Computed values

La<sub>2</sub>Zr<sub>2</sub>O<sub>7</sub> pyrochlore by DFT-r2SCAN => average volume per atom 14.4 A^3/atom; vs experiment: volume 14.26 Å³/atom (diffraction)
Ge<sub>3</sub>Si (P3m1, No. 156) by PET-MAD-S 1.6 (machine-learned potential) => average volume per atom 22.1 A^3/atom
RuWCN (Pmn2<sub>1</sub>, No. 31) by DFT (LDA) => average volume per atom 9.9 A^3/atom
GePb<sub>4</sub>C<sub>5</sub> (R3m, No. 160) by PET-OMAD-S (machine-learned potential) => average volume per atom 17.0 A^3/atom
FeCu<sub>2</sub> (Fm-3m, No. 225) by DFT-PBE => average volume per atom 14.6 A^3/atom
HfPtS<sub>4</sub> (P2/m, No. 10), -2.4% (100) biaxial strain by SevenNet-0+D3(BJ) (machine-learned potential) => average volume per atom 18.4 A^3/atom
ZrGeO<sub>4</sub> (Cmmm, No. 65) by rigid-ion Morse (force field) => average volume per atom 11.1 A^3/atom; vs experiment: ZrGeO4 (I41/a): volume 10.41 Å³/atom (diffraction)
CrPtS<sub>4</sub> (P2/m, No. 10), uniaxial strain ∥ [001]: +0.75% by rev-vdW-DF2 => average volume per atom 17.5 A^3/atom
HfZr3O8 (P-4m2), -0.75% biaxial strain in the (001) plane by PET-OMat-S (machine-learned potential) => average volume per atom 11.3 A^3/atom
AuSn<sub>8</sub>Sb (C222, No. 21) by DFT-PBE => average volume per atom 28.3 A^3/atom
SnSiGe<sub>2</sub> (R3m, No. 160), +2% (0001) biaxial strain by DFT-PBE => average volume per atom 26.6 A^3/atom
SnPbGe<sub>2</sub> (P-4m2, No. 115), uniaxial strain ∥ [001]: -1% by DFT-PBEsol => average volume per atom 29.8 A^3/atom
SbNbO4 (Cmmm), at 8 GPa by DFT-PBEsol => average volume per atom 12.7 A^3/atom; vs experiment: SbNbO4 (Pna21) at ambient pressure: volume 13.47 Å³/atom (diffraction)
SrMn<sub>2</sub>O<sub>4</sub> (C2/c, No. 15), uniaxial strain ∥ [100]: +0.5% by DFT-PBE => average volume per atom 12.7 A^3/atom
Pb<sub>5</sub>STe<sub>4</sub> (I4/mmm, No. 139), uniaxial strain ∥ [100]: -1.5% by DFT-PBE => average volume per atom 33.6 A^3/atom
Fe<sub>11</sub>Ni (P-6m2, No. 187) by PET-OMat-S (machine-learned potential) => average volume per atom 10.3 A^3/atom
LiTaF3 (P63/mmc), -0.8% uniaxial strain along [1-100] by DFT-PBEsol => average volume per atom 17.1 A^3/atom
In3AlSb4 (Cm) by PET-OMat-S+D3(BJ) (machine-learned potential) => average volume per atom 33.4 A^3/atom
MgCd (P3m1, No. 156), +1.5% (0001) biaxial strain by DFT-PBE => average volume per atom 22.7 A^3/atom; vs experiment: unstrained MgCd (Pmma): volume 21.31 Å³/atom (diffraction)
TaP (P-6m2, No. 187) by DFT-PBEsol => average volume per atom 15.5 A^3/atom
zinc-blende HgSe by DFT-PBEsol => average volume per atom 29.0 A^3/atom; vs experiment: volume 28.07 Å³/atom (diffraction)
HgMg<sub>3</sub>S<sub>3</sub>Se (P3m1, No. 156) by optB88-vdW => average volume per atom 25.1 A^3/atom
In<sub>2</sub>B<sub>3</sub>N<sub>3</sub>P<sub>2</sub> (Cm, No. 8), under 5 GPa pressure by DFT-r2SCAN => average volume per atom 11.4 A^3/atom
Nb<sub>5</sub>Si<sub>3</sub> (I4/mcm, No. 140) by DFT-PBE => average volume per atom 16.2 A^3/atom; vs experiment: volume 16.03 Å³/atom (diffraction)
ZnCdTe<sub>2</sub> (P4/mmm, No. 123) by DFT-PBEsol => average volume per atom 25.0 A^3/atom
MnFe<sub>3</sub>Ni<sub>4</sub> (P2/m, No. 10), -0.75% (001) biaxial strain by MEAM (force field) => average volume per atom 11.4 A^3/atom
Li<sub>4</sub>Cl<sub>3</sub>Br (C2/m, No. 12), +1.2% (010) biaxial strain by PET-OMat-S+D3(BJ) (machine-learned potential) => average volume per atom 17.1 A^3/atom
Pd<sub>3</sub>NiGe<sub>2</sub>Si<sub>2</sub> (Pm, No. 6), uniaxial strain ∥ [100]: +0.75% by MACE-MPA-0 (machine-learned potential) => average volume per atom 14.9 A^3/atom
Ge3Si3N8 (C2), -1.2% biaxial strain in the (010) plane by DFT-PBE => average volume per atom 10.5 A^3/atom
rhombohedral Sb (R-3m, No. 166), +2% (0001) biaxial strain by DFT-PBEsol => average volume per atom 30.4 A^3/atom; vs experiment: unstrained Sb (R-3m): volume 30.14 Å³/atom (diffraction)
Sr2PbHfO6 (P4/mmm), at 8 GPa by DFT-r2SCAN => average volume per atom 13.8 A^3/atom
RbBe<sub>2</sub>BO<sub>3</sub>F<sub>2</sub> (R32, No. 155), under 5 GPa pressure by DFT-PBEsol => average volume per atom 10.9 A^3/atom; vs experiment: RbBe2BO3F2 (R32) at ambient pressure: volume 12.53 Å³/atom (293 K, diffraction)